Simulation summary

tetragonal Pt6CrMg [P4/mmm, no. 123]
functional: r2SCAN + spin-orbit coupling
anisotropy constant K: 2.55 MJ/m³
magnetocrystalline anisotropy (MCA): 1.9 meV per magnetic atom

orthorhombic PdK2S2 [Immm, no. 71], valence-band holes
functional: HSE06 + spin-orbit coupling
thermopower at 900 K for a doping level of 1e+18 cm⁻³: 831 μV K⁻¹
thermopower at 900 K for a doping level of 1e+19 cm⁻³: 632 μV K⁻¹
thermopower at 900 K for a doping level of 1e+20 cm⁻³: 434 μV K⁻¹
thermopower at 900 K for a doping level of 1e+21 cm⁻³: 238 μV K⁻¹

triclinic MnCoP2O7 [P1, no. 1], absolute temperature 300 K
functional: r2SCAN+U
phonon frequency below which 50% of the heat is carried: 94 cm^-1

monoclinic HgLaO2Br [P21/m, no. 11]
functional: r2SCAN meta-GGA
magnitude of CQ(Hg): 588 MHz
highest pure quadrupole resonance frequency of mercury: 295 MHz

skutterudite IrAs3, absolute temperature 300 K
functional: r2SCAN meta-GGA
lattice thermal conductivity κL: 25 W/mK
lattice thermal conductivity κL for 100 nm grains: 8.7 W/mK
phonon thermal diffusivity: 13 mm²/s
four-phonon share of heat-carrying phonon scattering in per cent: 2
percentage of lattice thermal conductivity from wave-like tunnelling: 1
lab value: thermal conductivity = 9 W/(m K) (skutterudite, 300 K)

Hf3Be on amorphous SiO2
functional: r2SCAN meta-GGA
remark: a learned potential made the glass
unrelaxed interfacial separation energy per unit area: 2.875 J/m2

orthorhombic IrRhCoTi [Pmmm, no. 47]
functional: r2SCAN meta-GGA
magnitude of CQ(Co): 21.9 MHz
highest pure quadrupole resonance frequency of cobalt: 4.61 MHz
Vzz at the Ir nucleus: 9.92 ×10²¹ V/m²
ηQ(Ir): 0.76

triclinic NaO2F2 [P-1, no. 2]
functional: r2SCAN+rVV10 shifted to the HSE06 gap
absorption coefficient at 589 nm from direct transitions: 25 per μm

monoclinic Y4N2Se2S [C2/m, no. 12]
functional: r2SCAN + spin-orbit coupling
intrinsic S at T = 900 K (DOS scattering model): -82 μV K⁻¹

monoclinic ScCeK2S4 [P2/m, no. 10]
functional: r2SCAN+rVV10 shifted to the HSE06 gap
index of refraction at 589 nm for light polarized perpendicular to the ab-plane: 2.04
refractive index along the b axis at 589 nm: 2.20
index of refraction along a at a wavelength of 589 nm: 2.20

monoclinic AgNbP2O8 [C2/m, no. 12], Nb-site W, optimal growth conditions for forming the defect
functional: r2SCAN with HSE06 band edges
defect formation energy at mid-gap: 0.47 eV

monoclinic La2Si2O7 (001) with a hexagonal Ta5N6 (0001) overlayer
functional: r2SCAN+rVV10
interfacial dipole: -1.75 eV

rhombohedral Sn2Au2Mg2Ba [R-3m, no. 166]
functional: r2SCAN meta-GGA
Vzz at the Au nucleus: 18.0 ×10²¹ V/m²
ηQ(Au): 0.00
magnitude of CQ(Au): 238 MHz
highest pure quadrupole resonance frequency of gold: 119 MHz

orthorhombic Sn2MnTe3 [Pnma, no. 62]
functional: r2SCAN meta-GGA
TN: 46 K

orthorhombic AuCuPd [Cmcm, no. 63]
functional: r2SCAN meta-GGA
Vzz at the Au nucleus: -2.68 ×10²¹ V/m²
ηQ(Au): 0.32
magnitude of CQ(Au): 35.5 MHz
highest pure quadrupole resonance frequency of gold: 18.0 MHz

chalcopyrite AlCuSe2 [I-42d, no. 122]
functional: GW (G0W0 from r2SCAN)
computed direct gap Eg^dir: 2.48 eV
computed band gap with SOC: 2.46 eV
computed lowest direct energy gap with spin–orbit effects: 2.46 eV
lab value: band gap = 2.67 eV (295 K), band gap = 2.67 eV (direct)

cubic GaN (111)A with a trigonal Er2O2Se (0001) overlayer
functional: r2SCAN+rVV10
work of separation per unit area: 2.57 J/m2
shortest distance across the interface: 1.91 Å
interfacial dipole: 0.95 eV

tetragonal TaRu2Si [I4/mmm, no. 139]
functional: r2SCAN meta-GGA
magnetic moment: 0.00 μ_B/atom

orthorhombic Ru2CaO6 [Pnma, no. 62]
functional: r2SCAN meta-GGA
TN: 345 K
mean-field transition temperature TMF: 554 K
bandwidth of the spin-wave dispersion: 131 meV
highest magnon speed: 41 km/s

rhombohedral Sn2Au2Pd3 [R-3m, no. 166]
functional: r2SCAN meta-GGA
Vzz at the Au nucleus: -10.5 ×10²¹ V/m²
ηQ(Au): 0.00
magnitude of CQ(Au): 138 MHz
highest pure quadrupole resonance frequency of gold: 69.1 MHz

tetragonal AuPt6Mo [P4/mmm, no. 123]
functional: r2SCAN meta-GGA
Vzz at the Au nucleus: 7.29 ×10²¹ V/m²
ηQ(Au): 0.00
magnitude of CQ(Au): 96.4 MHz
highest pure quadrupole resonance frequency of gold: 48.2 MHz

orthorhombic Pt2Rh3Ni3 [Pmmm, no. 47]
functional: r2SCAN + spin-orbit coupling
anisotropy constant K: 5.37 MJ/m³
magnetocrystalline anisotropy (MCA): 0.59 meV per magnetic atom
anisotropy field: 20 T
magnetic hardness parameter: 3.91
upper limit of the energy product: 88 kJ/m³

monoclinic BiSbTe3 [P2/m, no. 10], conduction electrons
functional: r2SCAN + spin-orbit coupling
remark: The undoped crystal's own electrons and holes change the coefficient by 10 μV/K or more up to 10¹⁹ per cm³ at 300 K, up to 10¹⁹ at 600 K and up to 10²⁰ at 900 K, and the second set's often at heavier doping and lower temperature too. Those values, of which some even have their sign reversed, hang on the gap, and on giving electrons and holes the same relaxation time. r2SCAN usually makes a gap too narrow. HSE06 gives these bands a gap of 0.12 eV
peak thermoelectric power factor per relaxation time at 600 K: 22 ×10¹⁰ W/(m K² s)
peak thermoelectric power factor per relaxation time at 900 K: 37 ×10¹⁰ W/(m K² s)

Sc6IrZn5 [Cmmm], 193Ir Mössbauer spectrum
functional: r2SCAN meta-GGA
quadrupolar splitting for Ir: 0.33 mm/s
Vzz at the Ir nucleus: 1.94 ×10²¹ V/m²
ηQ(Ir): 0.84

tetragonal Pb2ZrTiO6 (100) [perovskite (110)] with a cubic ZrRu (110) overlayer
functional: r2SCAN+rVV10
remark: this method failed a lab check: work of separation
work of separation per unit area: 2.81 J/m2

monoclinic CeCl2F [C2/c, no. 15]
functional: r2SCAN+U shifted to the HSE06 gap
direct absorption edge (α = 1 μm⁻¹): 4.82 eV
computed absorption threshold measured from the band-gap energy: 0.08 eV
direct absorption edge (α = 10 μm⁻¹): 6.97 eV
absorption coefficient at 589 nm from direct transitions: 0.00 per μm
photovoltaic efficiency limit of a 0.5 μm film from direct optical transitions: 0.0 %

cubic perovskite FeSrO3 [Pm-3m, no. 221]
functional: r2SCAN meta-GGA
Curie temperature: 429 K
mean-field transition temperature TMF: 816 K
ΘCW: 816 K

orthorhombic ZnCaO2 [Pna21, no. 33], Ca vacancy defect, optimal growth conditions for forming the defect
functional: r2SCAN with HSE06 band edges
formation energy at the VBM for charge state +3: 2.05 eV

triclinic MnCO5 [P1, no. 1]
functional: r2SCAN+U+rVV10
ηQ(Mn): 0.15

V4FeRh [P4/mmm]
functional: r2SCAN + spin-orbit coupling
orbital moment μL of Fe for spins parallel to the c axis: 0.038 Bohr magnetons
orbital moment μL of Rh for spins parallel to the c axis: -0.015 Bohr magnetons
m_orb(Fe) for M ∥ a: 0.040 Bohr magnetons

cubic SiAs4Se8 [F-43m, no. 216], As vacancy defect
functional: HSE06 hybrid DFT
ε(1−/3−) − Ev: 0.63 eV
Ec − ε(1−/3−): 0.40 eV

monoclinic Gd2EuTe4 [P2/m, no. 10]
functional: r2SCAN+U
ΘCW: -23 K